First-principles data

tetragonal La2IrAg [P4/mmm, no. 123]
functional: HSE
volume per atom: 25.0 Å3/atom

SrYAl4 [F-43m], -1% biaxial strain in the (110) plane
functional: LDA
density of electronic states g(E) within roughly 0.2 eV on either side of the Fermi level: 0.559 states/eV per atom
strain energy per atom: 1.983 meV atom⁻¹
average in-plane stress (σxx + σyy)/2 (tensile > 0): -1.653 GPa

Zn3MoO6 [R3], -2% biaxial strain in the (0001) plane
functional: HSE
computed Eg^dir: 3.194 eV

3R-MoS2, at 4 GPa
functional: rev-vdW-DF2
remark: without LO-TO splitting
top zone-centre optical mode: 464 cm-1
expt.: MoS2 (P63/mmc) at ambient pressure: highest zone-centre phonon = 470 cm⁻¹ (300 K, infrared reflectivity)